Calculated properties

AlCr3Mg2S8 (R-3m, No. 166); Boltzmann equation in r2SCAN (remark: without scattering by spins); anisotropy factor κ_lat(max)/κ_lat(min) at T = 300 K from the BTE with the r2SCAN meta-GGA: 1.11; lowest principal lattice thermal conductivity at 300 K from the phonon Boltzmann equation with r2SCAN force constants: 16.89 W/(m K); mean phonon thermal conductivity at 300 K calculated with the r2SCAN functional: 18.1 W/(m K)
RbNaS (P4/nmm); r2SCAN+rVV10; average volume per atom: 27 Å^3/atom; vs measured: volume 27.78 Å³/atom (diffraction)
Ga2O6Ti7 (C2/m, No. 12); isotropic Eliashberg theory in r2SCAN; r2SCAN-based isotropic Migdal–Eliashberg critical temperature corrected for spin-orbit interaction where applicable: 0.3 K
MgSc4S7 (Cm); HSE; calculated direct band gap: 1.89 eV
CuNb2O6 (Pbcn); Boltzmann equation in r2SCAN+U (remark: without scattering by spins); ratio of κph along the most conductive direction to that along the least conductive (300 K, Boltzmann equation, r²SCAN+U): 1.54; κ_lat along the lowest-conductivity axis (T = 300 K, BTE, r²SCAN+U): 3.35 W/(m K); r2SCAN+U BTE lattice thermal conductivity κ_lat at 300 K, averaged over x, y and z: 4.50 W/(m K); κl,avg at T = 300 K and grain size d = 20 nm from r²SCAN+U: 2.6 W/(m K)
PbNi(BO3)2 (R-3); r2SCAN+U, with HSE06's ε∞; static relative permittivity: 10
BiO2Y2 (I4/mmm, No. 139), wavelength: 633, thickness: 10; PBEsol, from the optical spectrum; free-carrier plasma frequency ωp: 4.71 eV
Sn2Te5(10-1) surface (C2/m, No. 12); r²SCAN; surface energy σ: 0.1 J m⁻²
GeHfTe3 (Pnma, No. 62); r2SCAN+D4; average volume per atom: 32 Å^3/atom
MgPrSn (I4/mmm, No. 139); r²SCAN; average volume per atom: 28 Å^3/atom
ordered Mg0.25Cd0.75Se (I-42m, No. 121); perturbation theory (r2SCAN); electronic relative permittivity εel provided to AMSET: 5.7
Ag5Ba2LaSe6 (C2/m, No. 12); r²SCAN; net magnetic moment μ: 0.0 μB per atom
AlGe(001) surface (P-1, No. 2); r²SCAN; surface energy σ: 0.4 J m⁻²
TcNi6Ga (P4/mmm); r²SCAN; compression modulus: 224 GPa
BBa3O3P (P63/mmc, No. 194); r2SCAN's bands fitted to HSE06's (with spin-orbit coupling); Eg used (HSE06+SOC): 2.22 eV
LiO7P2W(010) surface (C2, No. 5); r2SCAN+U (remark: may be polar); surface energy σ: 1.1 J m⁻²
Fe4Si (I4/m, No. 87); r²SCAN; ΔHf: -0.1 eV per atom
NbMo4 (C2/m); r²SCAN; shear modulus: 112 GPa; Young's modulus: 292 GPa
ZrSnO4 (P2/c); HSE06+D3; calculated electronic band gap: 5.4 eV
K2Pd3Se4 (Fddd, No. 70); r2SCAN+rVV10; BTE-calculated LTC along the a axis at 300 K using r2SCAN: 1.48 W/(m K); BTE-calculated b-direction phonon thermal conductivity κph at 300 K in r2SCAN: 1.50 W/(m K); lattice thermal conductivity κL in the c direction at 300 K from the phonon BTE with the r2SCAN functional: 0.44 W/(m K); thermal-conductivity-weighted median phonon mean free path at 300 K from r2SCAN BTE calculations: 11.3 nm; r2SCAN-BTE orientationally averaged lattice thermal conductivity at 300 K in the isotopically pure limit: 1.15 W/(m K); four-phonon scattering fraction for heat-carrying modes at 300 K from the Boltzmann transport equation with r2SCAN: 15.5 %
GdNiSi3 (Cmmm, No. 65); r2SCAN+rVV10; ΔHf: -0.7 eV per atom
Ag8Pt (I4/mmm, No. 139); r²SCAN; net magnetic moment μ: 0.0 μB per atom
BiSbTe3 (R3m); rev-vdW-DF2; average volume per atom: 34 Å^3/atom
ErNi2Si2(103) surface (I4/mmm, No. 139), nonmagnetic calculation; r²SCAN; work function φ: 4.2 eV